Computed values

| crystal | space group | functional | average volume per atom [A^3/atom] | lab value |
|---|---|---|---|---|
| Ag8 Au1 Cu3 | C2/m, monoclinic | r²SCAN+D3(BJ)+SOC | 15.5 | - |
| Cu1 Pd1 Sr2 | R3m, rhombohedral | HSE12 | 33.0 | - |
| Al2 As1 Ga4 Sb5 | P3m1, trigonal | r²SCAN0 | 27.5 | - |
| B1 In2 Ir2 | C2/m, monoclinic | N12 | 15.6 | - |
| Mo1 Pt1 | Amm2, orthorhombic | HSE06 hybrid DFT | 15.0 | - |
| Hf1 O4 Sn1 | P-42_1m, tetragonal | BLYP | 13.1 | - |
| ordered Hf1.5Zr0.5NiGa3 | R3m, rhombohedral | DFT (PBEsol) | 15.6 | - |
| nickel monoaluminide | P3m1, trigonal | rSCAN | 12.5 | NiAl (Pm-3m): volume = 11.96 Å³/atom (diffraction) |
| Al2 B1 Ga2 N5 | Imm2, orthorhombic | DFT (PBEsol) | 9.8 | - |
| ordered AlAs0.5P0.25Sb0.25 | I-4, tetragonal | DFT (PBEsol) | 23.6 | - |
| half-Heusler TiCoAs | F-43m, cubic | DFT-LDA | 13.8 | - |
| CdI2-type SiS2 | P-3m1 | SevenNet-0+D3(BJ) (machine-learned potential) | 18.3 | SiS2 (I-42d): volume = 21.34 Å³/atom (diffraction) |